## OsFePb2O6 [P-1, no. 2]
r²SCAN+U results
V/N: 12 Å³ per atom

## CuCN [P6_3mc, no. 186]
DFT (r2SCAN) results
V/N: 12 Å³ per atom

## Zn2P2S6 [C2/m, no. 12]
r²SCAN+D4 results
V/N: 20 Å³ per atom

## CsVC2O6 [R-3, no. 148]
DFT (r2SCAN) results
V/N: 14 Å³ per atom

## ZnLiRbBr4 [I-4, no. 82]
DFT (r2SCAN) results
V/N: 37 Å³ per atom

## AsClF4 [Cmcm]
r²SCAN+D4 results
V/N: 17 Å³ per atom

## SrI2 [Pnma]
DFT (r2SCAN) results
V/N: 40 Å³ per atom
observed: volume = 42.38 Å³/atom (diffraction)

## NaSbSe2 [R-3m, no. 166]
DFT (r2SCAN) results
V/N: 26 Å³ per atom

## ThInNSe2 [P2_1/m, no. 11]
DFT (r2SCAN) results
V/N: 23 Å³ per atom

## PbAl2As2S [P6_3mc, no. 186]
DFT (r2SCAN) results
V/N: 24 Å³ per atom

## MgNa2Sb2 [P4/mbm, no. 127]
DFT (r2SCAN) results
V/N: 28 Å³ per atom

## NaCo2O4H [P2_1/m, no. 11]
DFT (r2SCAN) results
V/N: 8 Å³ per atom

## Ag2CaO4 [I4_1/a, no. 88]
DFT (r2SCAN) results
V/N: 13 Å³ per atom

## SiO2 [I-42d, no. 122]
DFT (r2SCAN) results
V/N: 15 Å³ per atom
observed: SiO2 (P3121): volume = 12.56 Å³/atom (diffraction)

## Cr5O12 [Fmm2, no. 42]
r²SCAN+rVV10 results
V/N: 12 Å³ per atom

## Ti3NiS6 [P-31c, no. 163]
DFT (r2SCAN) results
V/N: 17 Å³ per atom
observed: volume = 16.95 Å³/atom (diffraction)

## ordered Sr0.5Ca0.5MoO3 [P2_1/m, no. 11]
r²SCAN+U results
V/N: 12 Å³ per atom

## BiPdSr [Pnma, no. 62]
DFT (r2SCAN) results
V/N: 26 Å³ per atom

## NiCsO2 [Cmce, no. 64]
DFT (r2SCAN) results
V/N: 19 Å³ per atom

## Rb2AgAlC6 [Pmm2]
DFT (r2SCAN) results
V/N: 22 Å³ per atom

## EuMg2H6 [P4/mmm]
DFT (r2SCAN) results
V/N: 12 Å³ per atom

## ordered Mg0.5Zn0.5O [P4/mmm, no. 123]
DFT (r2SCAN) results
V/N: 10 Å³ per atom

## Na4SiSe4 [P-43n, no. 218]
r²SCANh results
V/N: 25 Å³ per atom
observed: Na4SiSe4 (Pnma): volume = 25.83 Å³/atom (294 K, diffraction)

## GaS [R3m, no. 160]
DFT (r2SCAN) results
V/N: 23 Å³ per atom
observed: GaS (P63/mmc): volume = 21.57 Å³/atom (diffraction)

## Cs9Ni8O17 [P-1]
DFT (r2SCAN) results
V/N: 22 Å³ per atom

## Hf5CoBi3 [P63/mcm]
DFT (r2SCAN) results
V/N: 21 Å³ per atom

## Li3GaB2O6 [P-1, no. 2]
DFT (r2SCAN) results
V/N: 10 Å³ per atom
observed: volume = 9.46 Å³/atom (diffraction)

## PdCs2Br4Cl2 [I4/mmm, no. 139]
DFT (r2SCAN) results
V/N: 33 Å³ per atom

## Ti4Au3N3 [R-3m, no. 166]
DFT (r2SCAN) results
V/N: 13 Å³ per atom

## Co2NaF6 [P1, no. 1]
r²SCAN+U results
V/N: 13 Å³ per atom

## orthorhombic Cu2GeSe3 [Imm2, no. 44]
r²SCAN+rVV10 results
V/N: 21 Å³ per atom
observed: Cu2GeSe3 (Cc): volume = 21.48 Å³/atom (293 K, diffraction)

## Cd2RaAs2 [I4/mmm, no. 139]
hybrid DFT (HSE06) results
V/N: 28 Å³ per atom